First-principles data

When In2BiSe in I41/amd, No. 141 is calculated with HSE06 hybrid DFT, the computed electronic band gap is 0.00 eV.
When wurtzite LiBr in P63mc is calculated with HSE06 hybrid DFT, the computed electronic band gap is 6.21 eV. Experimentally, LiBr (rock salt, Fm-3m) has a band gap of 7.6 eV (mostly low-temperature values).
We ran DD-RSH-CAM with spin-orbit coupling on Be2Si2As3P in C2 and found that its computed electronic band gap is 1.59 eV.
When ordered MgTe0.75Se0.25 in Pm-3m, No. 221 is calculated with r2SCAN meta-GGA, the computed electronic band gap is 0.97 eV.
We ran HSE06 hybrid DFT on Al2SiTe in I-42d, No. 122 and found that its computed electronic band gap is 1.58 eV.
When Ba4FeNbO8 in P21/c is calculated with r2SCAN+U, the computed electronic band gap is 2.96 eV.
We ran HSE06 hybrid DFT on Mn2Ti3O8 in C2/m, No. 12 and found that its computed electronic band gap is 3.18 eV.
When Bi2Al2Te5 in P-3m1 is calculated with vdW-DF-cx, the computed electronic band gap is 0.00 eV.
We ran GW (G0W0@r2SCAN) on KC4H4O5N2SF·H2O in P-1, No. 2 and found that its computed electronic band gap is 7.84 eV.
When Ca(OH)2 in P21/c is calculated with HSE06 hybrid DFT, the computed electronic band gap is 6.39 eV.
We ran HSE06 hybrid DFT on Ca2CdP2 in Cmc21 and found that its computed electronic band gap is 2.01 eV. In experiments on Ca2CdP2 (Cmc21), the optical gap is 1.98 eV (at an unstated temperature, by optical measurements).
We ran r2SCAN meta-GGA on Ti2Ta3B6 in Amm2, No. 38 and found that its computed electronic band gap is 0.00 eV.